Simulation summary

According to r²SCAN, an Al_Sn center (next to 6 S) in SnSSe (#156) (25% Al) has a calculated gap between filled and empty levels of 0.000 eV.
According to GFN1-xTB (tight binding), In3P2As (#164) has a shear modulus (Hill average) of 44.46 GPa, a Young's modulus (Hill average) of 115.7 GPa, an elastic constant C11 of 157.3 GPa, an elastic constant C12 of 48.03 GPa, an elastic constant C13 of 84.19 GPa and an elastic constant C33 of 122.3 GPa.
According to GGA-PBEsol, a (0001) slab of silver (about 10 Å thick, with In for the outermost Ag) (remark: doubtful) has a density of states within about 0.2 eV of the Fermi level of 0.380 states/eV per atom.
According to BLYP, the α-gallium (1 0 0) surface (6.8 Å film) (remark: doubtful) has a density of states within about 0.2 eV of the Fermi level of 0.498 states/eV per atom.
According to MACE-MPA-0 (machine-learned potential), a V_Zn⁰ center in Mg2CdZnO4 (#156) (32-atom cell, from the pure elements) has a defect formation energy of 4.7 eV.
At the GGA-PBE level, the (100) surface of W3Ge2Si4 (C2/m) (16.0 Å film) shows a mean distance to the nearest neighbour of 2.608 Å, a distance between the film's outermost nuclei of 15.13 Å and a shortest distance between two atoms of 2.520 Å.
At the GGA-PBEsol level, La2SO6 (C2/c) shows a mean distance from S to its 4 nearest neighbours of 1.490 Å.
According to revPBE, the (111) surface of CoCu3 (Pm-3m) (6.1 Å film) (remark: doubtful: it includes the strain energy of another functional's geometry) has a surface energy of 1.6 J/m².
At the GGA-PBEsol level, Heusler Co2FeSi shows a lattice constant a of 5.566 Å, a density of 7.774 g/cm³, a mean distance to the nearest neighbour of 2.410 Å and a shortest distance between two atoms of 2.410 Å. As measured, it has a = 5.636 Å.
According to GGA-PBEsol, a Sn_As center (site 3 of 3) in Al2PAs (#8) (8.33% Sn) (remark: doubtful: the moment doesn't fit the electron count, so bands are partly filled on this k-mesh) has a net spin moment of the cell of 0.500 μB and a largest spin moment on one atom of 0.053 μB.
At the PET-OMAD-S (machine-learned potential) level, the molybdenum diboride (10-10) surface (#194) (7.6 Å film) shows a surface energy of 3.1 J/m².
At the GGA-PBE level, the silver indium telluride (11-20) surface (#160) (9.3 Å film) shows a surface energy of 0.2 J/m².
At the BLYP+D3 level, a Te_S center in Cd4Se3S (#215) (1 in 4) (remark: doubtful: it includes the strain energy of another functional's geometry) shows a substitution energy of 0.9 eV.
At the HSE03 level, the beta-thorium tetrachloride (1 1 0) surface (11.9 Å film) shows an ionization potential of 9.0 eV.
According to GGA-PBE, the zinc-blende gallium phosphide (1 1 0) surface (#216) (17.3 Å film) has an ionization potential of 5.3 eV. Measurements on it find an ionisation energy of 5.98 eV (single crystal, (110) face, 1x1 surface).
At the MACE-MPA-0 (machine-learned potential) level, a V_Sn⁰ center in tin ditelluride (#141) (24-atom cell, Sn-rich) shows a defect formation energy of 1.6 eV.
At the GGA-PBEsol level, the FeMoSi2 (1 0 0) surface (#4) (9.3 Å film) shows a mean distance to the nearest neighbour of 2.346 Å, a distance between the film's outermost nuclei of 8.151 Å and a shortest distance between two atoms of 2.257 Å.
At the GGA-PBE level, the PtCu2 (0 0 1) surface (#71) (11.9 Å film) shows a surface energy of 1.4 J/m².
At the LDA level, a 2D sheet of MoReSe4 (#51) (1 layer) shows a work function of 4.6 eV.
At the GGA-PBE level, a (110) slab of indium phosphide (about 13 Å thick, with Sb for the outermost P) shows an electron affinity of 3.9 eV.
At the GGA-PBE level, the WGeSi (1 1 0) surface (#107) (18.4 Å film) shows a work function of 4.3 eV.
At the EAM (force field) level, FeCoPtNi (#47) shows a bulk modulus of 185 GPa.
At the r²SCAN level, a neutral As vacancy (site 1 of 2) in Sn4As3 (R-3m) (28-atom cell) shows a density of states within about 0.4 eV of the Fermi level of 0.314 states/eV per atom.
At the LDA level, Hf3Zr3CN5 (Cm) shows a density of states within about 0.4 eV of the Fermi level of 0.261 states/eV per atom.
At the LDA level, a 2D sheet of HfSSe (#156) (3 layers) (remark: doubtful) shows an ionization potential of 5.7 eV.
According to GGA-PBE, Hf5C2N3 (#166) has a lattice constant a of 3.245 Å, a lattice constant c of 39.60 Å, a density of 13.22 g/cm³, a mean distance to the nearest neighbour of 2.276 Å and a shortest distance between two atoms of 2.262 Å.
According to r²SCAN+D3(BJ), a sheet of InGa3Se4 (P21/m) (2 layers) has a calculated smallest direct gap of 1.821 eV.
At the r²SCAN level, the (110) surface of Hf4ZrC5 (C2/m) (6.2 Å film) shows a calculated band gap of 0.0 eV.
At the LDA level, In2GaAlAs3N (#6) shows an energy of mixing from In2GaAlN4 and In2GaAlAs4 in the Pm structure of 66.39 meV/atom.
According to revPBE, the Fe2PtPd (1 1 0) surface (#47) (6.5 Å film) has a density of states within about 0.2 eV of the Fermi level of 0.842 states/eV per atom, a spin polarisation near the Fermi level of -67.36 % and a largest spin moment on one atom of 3.041 μB.
At the PET-MAD-S 1.6 (machine-learned potential) level, a P_S center (next to 3 Sn) in TiSnS2Te2 (#156) (1 in 8) (remark: doubtful: it includes the strain energy of another functional's geometry) shows a substitution energy of 1.2 eV.
At the GFN1-xTB (tight binding) level, Ag3ClBr2 (#164) shows a calculated widest gap near the Fermi level of 1.770 eV and a calculated gap between filled and empty levels of 1.770 eV.